Calculated properties

## CaCu5-type GdCu5
DFT-PBEsol results
net spin moment: 1.21 μB per atom

## orthorhombic MnVO4 (space group Cmmm), -2% (001) biaxial strain
DFT-PBE results
net spin moment: 0.64 μB per atom

## orthorhombic TiCoPtAl (space group Pmmm)
DFT-PBEsol results
net spin moment: 0.19 μB per atom

## rhombohedral bismuth manganite (space group R3m), under biaxial strain of -3% in the (11-20) plane, other dimensions fixed
DFT-PBE results
net spin moment: 0.80 μB per atom
experimental value: unstrained BiMnO3 (phase not stated): saturation moment per atom = 0.72 μB (polycrystal, bulk)

## tetragonal BaCo2Bi2O (space group P4/mmm), -2.25% (001) biaxial strain
DFT-PBE results
net spin moment: 0.55 μB per atom

## rhombohedral ScVAs2 (space group R-3m)
DFT-r2SCAN results
net spin moment: 0.48 μB per atom

## cubic Y2Mn2O7 (space group Fd-3m)
DFT-PBEsol results
net spin moment: 0.55 μB per atom
experimental value: saturation moment per atom = 0.4818 μB (powder, 5 K, magnetization versus field)

## KV4O9 (space group Pmn21)
DFT-r2SCAN results
net spin moment: 0.21 μB per atom

## tetragonal TaVP2 (space group P4/mmm)
DFT-r2SCAN results
remark: not the ground state
net spin moment: 0.55 μB per atom

## tetragonal CoPtAl2 (space group P4/mmm)
DFT-PBEsol results
net spin moment: 0.18 μB per atom

## orthorhombic Fe2Pt3Ni3 (space group Pmm2), under biaxial strain of +2.4% in the (001) plane, other dimensions fixed
SCAN results
net spin moment: 1.30 μB per atom

## Cr3Nb2WN6 (space group Cmmm), on the lattice of Ti3Nb2WN6
DFT-PBE results
net spin moment: 0.56 μB per atom

## orthorhombic Fe2CTe (space group Pmc21)
DFT-PBE results
net spin moment: 0.27 μB per atom

## FeTaS4 (space group P-6m2), +3% biaxial strain in the (0001) plane
DFT-PBE results
net spin moment: 0.25 μB per atom

## fluorite PrO2
DFT (LDA) results
net spin moment: 0.33 μB per atom

## rhombohedral NaY2FeO6 (space group R-3), -1.5% uniaxial deformation along [0001]
PBEsol+U results
net spin moment: 0.30 μB per atom

## Fe3Co8Pd (space group P2/m), -2% biaxial strain in the (010) plane
DFT-PBEsol results
net spin moment: 1.71 μB per atom

## trigonal TiMo2ReS8 (space group P3m1)
DFT-r2SCAN results
net spin moment: 0.06 μB per atom

## monoclinic CrPtTe4 (space group P2/m)
DFT-PBE results
net spin moment: 0.46 μB per atom

## tetragonal Li2LaV2O7 (space group I4/mmm)
PBE+U results
net spin moment: 0.08 μB per atom

## hexagonal VCu4In (space group P63mc)
DFT-PBE results
net spin moment: 0.43 μB per atom

## wolframite nickel tungstate, +0.75% uniaxial deformation along [001]
PBEsol+U results
net spin moment: 0.33 μB per atom

## rhombohedral Sr2LaRuO6 (space group R-3)
HSE06@PBE results
net spin moment: 0.30 μB per atom

## orthorhombic NaGd4FeO8 (space group Cmmm)
PBE+U results
net spin moment: 0.00 μB per atom